Calculations on Fe<sub>6</sub>Nb<sub>7</sub> mu phase with WC (remark: doubtful: it includes the strain energy of another functional's geometry) yield a heat of formation of -0.15 eV/atom.
With revPBE, we obtain for RuMoN2 [P-3m1] a heat of formation of 0.07 eV/atom.
With PBE+D3(BJ), we obtain for Mg10TlGa [C2] (remark: doubtful: it includes the strain energy of another functional's geometry) a heat of formation of -0.02 eV/atom.
Calculations on a 2D form of HfMoSe2Te2 with PBE yield a heat of formation of -0.58 eV/atom.
Calculations on Al<sub>2</sub>ScBN<sub>4</sub> [P3m1, No. 156] with LDA (remark: doubtful: it includes the strain energy of another functional's geometry) yield a heat of formation of -1.08 eV/atom.
As measured, AlTa3 (phase not stated) has a formation enthalpy of -37.2 kJ/mol (298 K, Knudsen effusion mass spectrometry). Calculations on AlTa<sub>3</sub> [Pm-3n, No. 223] with WC yield a heat of formation of -0.11 eV/atom.
Calculations on Cu<sub>5</sub>Ni<sub>2</sub> [R-3m, No. 166] with PBEsol (remark: doubtful: it includes the strain energy of another functional's geometry) yield a heat of formation of 0.02 eV/atom.
With PBE, we obtain for WHfO<sub>5</sub> [Pmn2<sub>1</sub>, No. 31] (remark: doubtful: it includes the strain energy of another functional's geometry) a heat of formation of -2.64 eV/atom.
Calculations on NbHfS<sub>4</sub> [P-4m2, No. 115] with MACE-MPA-0 (machine-learned potential) yield a heat of formation of -0.95 eV/atom.
Calculations on SnSi2CGe2 [P3m1] with r2SCAN yield a heat of formation of 0.36 eV/atom.
Calculations on NiPt<sub>2</sub>Pd<sub>3</sub>Si<sub>3</sub> [Pm, No. 6] with r2SCAN yield a heat of formation of -0.68 eV/atom.
Experimentally, CdS (F-43m) has a formation enthalpy of -148 kJ/mol (give or take 0.022, at 298 K, by oxide melt solution calorimetry). Calculations on zincblende CdS [F-43m, No. 216] with PBE yield a heat of formation of -0.63 eV/atom.
As measured, MgSe (rocksalt, Fm-3m) has a formation enthalpy of -1.411 eV/atom (298 K). Calculations on wurtzite MgSe with PBE yield a heat of formation of -1.29 eV/atom.
In the lab, GeTe (R3m) shows a formation enthalpy of -7.8 kcal/mol, or -0.169 eV/atom (298 K). With PBEsol, we obtain for beta-GeTe a heat of formation of -0.13 eV/atom.
With PBEsol, we obtain for GaMgSe<sub>2</sub>I [P2/m, No. 10] a heat of formation of -0.59 eV/atom.
Calculations on WReS2Te2 [P-6m2] with r2SCAN (remark: doubtful: it includes the strain energy of another functional's geometry) yield a heat of formation of -0.15 eV/atom.